Formula  Space group  Theory  Atomic volume [Å³/atom]  experiment
hexagonal close-packed Ag  -  SCC-DFTB (tight binding)  19  volume 17.81 Å³/atom (diffraction)
Ba4SeTe3  Pm-3m  PBE+D4  41  -